{"formula": "HfZr2O6", "sg": "I4/mmm", "xc": "AM05", "computed bandgap [eV]": 3.39}
{"formula": "Ba2ZrTiO6", "sg": "P4/mmm", "xc": "PBE0", "computed bandgap [eV]": 4.01, "experiment": "Ba2ZrTiO6 (alloy, Pm-3m): band gap = 3.3 eV (diffuse reflectance)"}
{"formula": "HfZrO4", "sg": "P21/m", "xc": "r2SCAN", "computed bandgap [eV]": 4.80}
{"formula": "FeRu", "sg": "P4/mmm", "case": "under uniaxial strain of +1% in the [100] direction, other dimensions fixed", "xc": "PW91+SOC", "remark": "doubtful", "computed bandgap [eV]": 0.00}
{"formula": "In3Ga2Al2As7", "sg": "R3m", "case": "-1% isotropic strain within the (0001) plane", "xc": "PBEsol", "remark": "doubtful: the gap is so narrow that the bands may be crossed or inverted", "computed bandgap [eV]": 0.04}
{"formula": "Y2MnSe4", "sg": "Fd-3m", "xc": "HSE06", "computed bandgap [eV]": 1.64}
{"formula": "W2Mo2S3Se5", "sg": "P3m1", "xc": "HSE06@PBE", "computed bandgap [eV]": 1.09}
{"formula": "ScGe2SbTe5", "sg": "P3m1", "xc": "LDA", "computed bandgap [eV]": 0.29}